DFT results

| compound | space group | case | theory | result | experiment |
|---|---|---|---|---|---|
| GaAl3PAs3 | R3m | -2% biaxial strain in the (0001) plane | PBE | lattice parameter along the a axis 3.935 Å; c 39.72 Å; crystal density 3.801 g/cm3; mean NN distance 2.420 Å; minimum first-shell distance around Al 2.387 Å; d_max from Al to its first coordination shell 2.478 Å | - |
| rock-salt AgF | Fm-3m | - | LDA | lattice parameter along the a axis 4.784 Å; crystal density 7.698 g/cm3; mean NN distance 2.392 Å | a = 4.92 Å (cF8), density 7.076 g/cm³ (293 K) |
| vanadium tantalum selenide VTaSe₄ | Cmmm, no. 65 | -1.5% uniaxial strain parallel to [001] | PBE | lattice parameter along the a axis 8.710 Å; cell length b 8.887 Å; c 3.518 Å; crystal density 6.680 g/cm3; mean NN distance 2.510 Å; minimum first-shell distance around V 2.473 Å | - |
| Zn2SeS | P-4m2 | +2% biaxial strain in the (001) plane | PBEsol | lattice parameter along the a axis 3.966 Å; c 5.363 Å; crystal density 4.761 g/cm3; mean NN distance 2.374 Å; minimum first-shell distance around Se 2.435 Å; d_max from Se to its first coordination shell 2.435 Å | - |
| NbCoCu intermetallic | Imma, no. 74 | (001) in-plane biaxial strain of +0.8% | PBEsol | lattice parameter along the a axis 4.716 Å; cell length b 4.881 Å; c 6.699 Å; crystal density 9.277 g/cm3; mean NN distance 2.505 Å; minimum first-shell distance around Cu 2.358 Å | - |
| Fe₇Co intermetallic | Immm, no. 71 | (001) in-plane biaxial strain of -0.5% | PBEsol | lattice parameter along the a axis 2.784 Å; cell length b 3.928 Å; c 15.90 Å; crystal density 8.594 g/cm3; mean NN distance 2.407 Å; minimum first-shell distance around Fe 2.407 Å | - |
| strontium aluminum zirconium oxide SrAl₂ZrO₆ | P4/mmm, no. 123 | - | PBEsol | lattice parameter along the a axis 3.679 Å; c 7.378 Å; crystal density 5.467 g/cm3; mean NN distance 1.978 Å; minimum first-shell distance around Al 1.821 Å; d_max from Al to its first coordination shell 1.868 Å | - |
| ScBiO3 | Cc | - | PBEsol | lattice parameter along the a axis 9.833 Å; cell length b 5.783 Å; c 10.02 Å; crystal density 7.423 g/cm3; mean NN distance 2.106 Å; β angle of the conventional unit cell 108.5 deg | - |
| B13N2 | R-3m | at 16 GPa | r2SCAN | lattice parameter along the a axis 5.381 Å; c 12.13 Å; crystal density 2.760 g/cm3; mean NN distance 1.565 Å; minimum first-shell distance around N 1.405 Å; d_max from N to its first coordination shell 1.534 Å | B13N2 (R-3m) at ambient pressure: density 2.666 g/cm³; B13N2 (rhombohedral, boron carbide type, R-3m) at ambient pressure: a = 5.454, c = 12.254 Å (hexagonal setting, powder X-ray diffraction) |
| lithium rhodium scandium oxide Li₂RhScO₄ | P-3m1, no. 164 | under 5 GPa | PBEsol | lattice parameter along the a axis 3.125 Å; c 10.95 Å; crystal density 4.047 g/cm3; mean NN distance 1.819 Å; minimum first-shell distance around O 1.736 Å; d_max from O to its first coordination shell 1.740 Å | - |
| indium gallium aluminum phosphide InGaAlP₃ | P3m1, no. 156 | -2.25% uniaxial strain parallel to [1-100] | PBE | lattice parameter along the a axis 3.939 Å; c 9.846 Å; crystal density 3.765 g/cm3; mean NN distance 2.400 Å; minimum first-shell distance around P 2.372 Å; d_max from P to its first coordination shell 2.574 Å | - |
| strontium hafnium tin oxide Sr₂HfSnO₆ | C2/m, no. 12 | under 4.5 GPa | PBE | lattice parameter along the a axis 9.936 Å; cell length b 5.748 Å; c 5.782 Å; crystal density 7.025 g/cm3; mean NN distance 2.151 Å; minimum first-shell distance around Sn 2.067 Å | - |